First-principles data

DD-r²SCANH run on TlGaF6 (space group R-3) finished: calculated smallest direct gap = 7.331 eV
DD-RSH-CAM run on beta-BeO, +3% biaxial strain parallel to (100) finished: calculated smallest direct gap = 10.91 eV, median energy of the optical transitions = 18.28 eV; vs experiment: unstrained BeO (wurtzite, P63mc): band gap = 10.6 eV
HSE run on Ba5SrTi4O14 (space group Amm2), pressure: 3 GPa finished: calculated smallest direct gap = 3.427 eV
GGA-PBEsol run on Mg3Pb5S8 (space group R3m) finished: calculated smallest direct gap = 1.199 eV
r²SCAN+D3(BJ) run on Hf2TeSeH2Br2 (space group Pm) finished: calculated smallest direct gap = 2.054 eV
LDA run on SnHg3S4 (space group P-43m), +2% biaxial strain in the (001) plane, other dimensions held finished: calculated smallest direct gap = 0.973 eV
HSE run on Na2ZnSnCl6 (space group R3) finished: calculated smallest direct gap = 4.076 eV
HSE run on Bi3SbS3 (space group P2_1/m) finished: calculated smallest direct gap = 1.103 eV